{"formula": "InGaAlAs3", "sg": "C2221, #20", "xc": "MACE-MPA-0 (machine-learned potential)", "arithmetic mean of the Voigt and Reuss shear moduli [GPa]": 27.20, "Young's modulus (Voigt–Reuss–Hill average) [GPa]": 71.22, "Poisson's ratio from the Hill-averaged bulk and shear moduli": 0.309, "Vickers hardness (empirical model) [GPa]": 4.107, "polycrystalline longitudinal sound velocity [km s⁻¹]": 4.556, "polycrystalline transverse sound velocity [km s⁻¹]": 2.394}
{"formula": "In3P2As", "sg": "C222, #21", "xc": "PET-OMAD-S+D3(BJ) (machine-learned potential)", "arithmetic mean of the Voigt and Reuss shear moduli [GPa]": 29.18, "Young's modulus (Voigt–Reuss–Hill average) [GPa]": 76.22, "ω_max(Γ) of the simulation cell [cm⁻¹]": 335.4, "Poisson's ratio from the Hill-averaged bulk and shear moduli": 0.306, "Vickers hardness (empirical model) [GPa]": 4.406, "polycrystalline longitudinal sound velocity [km s⁻¹]": 4.475}
{"formula": "HfTa2AlC4", "sg": "Pmmm, #47", "xc": "PET-OMAD-S (machine-learned potential)", "arithmetic mean of the Voigt and Reuss shear moduli [GPa]": 182.7, "Young's modulus (Voigt–Reuss–Hill average) [GPa]": 448.6, "Poisson's ratio from the Hill-averaged bulk and shear moduli": 0.228, "polycrystalline longitudinal sound velocity [km s⁻¹]": 6.659, "polycrystalline transverse sound velocity [km s⁻¹]": 3.955, "Debye temperature (elastic) [K]": 587.4}
{"formula": "BaSrAg2As2", "sg": "P-3m1, #164", "xc": "PBEsol", "arithmetic mean of the Voigt and Reuss shear moduli [GPa]": 34.22, "Young's modulus (Voigt–Reuss–Hill average) [GPa]": 84.85, "elastic constant C11 [GPa]": 126.2, "elastic constant C12 [GPa]": 42.44, "elastic constant C13 [GPa]": 28.60, "elastic constant C33 [GPa]": 66.41}
{"formula": "SnSi3", "sg": "Cmcm", "xc": "r2SCAN", "arithmetic mean of the Voigt and Reuss shear moduli [GPa]": 52.94, "Young's modulus (Voigt–Reuss–Hill average) [GPa]": 129.6, "Poisson's ratio from the Hill-averaged bulk and shear moduli": 0.224, "Vickers hardness (empirical model) [GPa]": 7.994, "polycrystalline longitudinal sound velocity [km s⁻¹]": 6.431}
{"formula": "KNaNb2O6", "sg": "R3m", "xc": "SevenNet-l3i5 (machine-learned potential)", "arithmetic mean of the Voigt and Reuss shear moduli [GPa]": 21.99, "Young's modulus (Voigt–Reuss–Hill average) [GPa]": 62.10, "elastic constant C11 [GPa]": 201.2, "elastic constant C12 [GPa]": 92.64, "elastic constant C13 [GPa]": 71.33, "elastic constant C33 [GPa]": 188.1, "measured": "K0.5Na0.5NbO3 (alloy, Amm2): Young's modulus 102 GPa (298 K, poled ceramic, constant field); KNaNb2O6 (alloy, Amm2): shear modulus 54.6 GPa (ultrasonic interferometry at 2.7-10.8 GPa)"}
{"formula": "Ge3Si7", "sg": "R3m", "xc": "Tersoff (force field)", "arithmetic mean of the Voigt and Reuss shear moduli [GPa]": 54.28, "Young's modulus (Voigt–Reuss–Hill average) [GPa]": 135.8, "elastic constant C11 [GPa]": 173.2, "elastic constant C12 [GPa]": 54.83, "elastic constant C13 [GPa]": 44.41, "elastic constant C33 [GPa]": 182.3}
{"formula": "SrVO2", "sg": "R-3m, #166", "xc": "CHGNet 0.3.0 (machine-learned potential)", "remark": "not the ground state", "arithmetic mean of the Voigt and Reuss shear moduli [GPa]": 57.96, "Young's modulus (Voigt–Reuss–Hill average) [GPa]": 145.4, "elastic constant C11 [GPa]": 194.0, "elastic constant C12 [GPa]": 65.10, "elastic constant C13 [GPa]": 63.48, "elastic constant C33 [GPa]": 130.4}
{"formula": "TiPtCu2", "sg": "I4/mmm, #139", "xc": "PET-OMAD-S (machine-learned potential)", "arithmetic mean of the Voigt and Reuss shear moduli [GPa]": 61.46, "Young's modulus (Voigt–Reuss–Hill average) [GPa]": 164.8, "elastic constant C11 [GPa]": 245.2, "elastic constant C12 [GPa]": 170.7, "elastic constant C13 [GPa]": 135.4, "elastic constant C33 [GPa]": 204.4}
{"formula": "TiRhBi", "sg": "F-43m", "xc": "LDA", "arithmetic mean of the Voigt and Reuss shear moduli [GPa]": 46.07, "Young's modulus (Voigt–Reuss–Hill average) [GPa]": 125.3, "elastic constant C11 [GPa]": 212.9, "elastic constant C12 [GPa]": 117.9, "elastic constant C44 [GPa]": 45.13}
{"formula": "half-Heusler TiCoAs", "sg": "F-43m", "xc": "PBEsol", "arithmetic mean of the Voigt and Reuss shear moduli [GPa]": 97.25, "Young's modulus (Voigt–Reuss–Hill average) [GPa]": 247.4, "elastic constant C11 [GPa]": 303.7, "elastic constant C12 [GPa]": 119.3, "elastic constant C44 [GPa]": 100.8}
{"formula": "Ta2VB4", "sg": "Immm, #71", "xc": "SevenNet-l3i5 (machine-learned potential)", "arithmetic mean of the Voigt and Reuss shear moduli [GPa]": 142.4, "Young's modulus (Voigt–Reuss–Hill average) [GPa]": 367.2, "Poisson's ratio from the Hill-averaged bulk and shear moduli": 0.290, "polycrystalline longitudinal sound velocity [km s⁻¹]": 6.650, "polycrystalline transverse sound velocity [km s⁻¹]": 3.619, "Debye temperature (elastic) [K]": 558.8}
{"formula": "Cs2Ac2Se3S", "sg": "Pm, #6", "xc": "PBEsol", "arithmetic mean of the Voigt and Reuss shear moduli [GPa]": 17.75, "Young's modulus (Voigt–Reuss–Hill average) [GPa]": 45.15, "ω_max(Γ) of the simulation cell [cm⁻¹]": 193.3, "mixing enthalpy with respect to R-3m CsAcS2 and R-3m CsAcSe2 [meV per atom]": 2.926, "Poisson's ratio from the Hill-averaged bulk and shear moduli": 0.272, "polycrystalline longitudinal sound velocity [km s⁻¹]": 3.172}
{"formula": "MgSe", "sg": "R3m", "xc": "PET-OMAD-S (machine-learned potential)", "arithmetic mean of the Voigt and Reuss shear moduli [GPa]": 10.51, "Young's modulus (Voigt–Reuss–Hill average) [GPa]": 29.31, "energy difference ΔE with respect to the zincblende phase [meV per atom]": -3.52, "Poisson's ratio from the Hill-averaged bulk and shear moduli": 0.394, "polycrystalline longitudinal sound velocity [km s⁻¹]": 4.277, "polycrystalline transverse sound velocity [km s⁻¹]": 1.791}
{"formula": "Ba2PbSnSe3S", "sg": "Pm, #6", "xc": "optB88-vdW", "arithmetic mean of the Voigt and Reuss shear moduli [GPa]": 21.96, "Young's modulus (Voigt–Reuss–Hill average) [GPa]": 55.46, "Poisson's ratio from the Hill-averaged bulk and shear moduli": 0.263, "polycrystalline longitudinal sound velocity [km s⁻¹]": 3.533, "polycrystalline transverse sound velocity [km s⁻¹]": 2.003}
{"formula": "La2ZnGa", "sg": "P4/mmm, #123", "xc": "PET-OMat-S (machine-learned potential)", "arithmetic mean of the Voigt and Reuss shear moduli [GPa]": 24.01, "Young's modulus (Voigt–Reuss–Hill average) [GPa]": 61.43, "elastic constant C11 [GPa]": 66.97, "elastic constant C12 [GPa]": 34.63, "elastic constant C13 [GPa]": 37.39, "elastic constant C33 [GPa]": 64.82}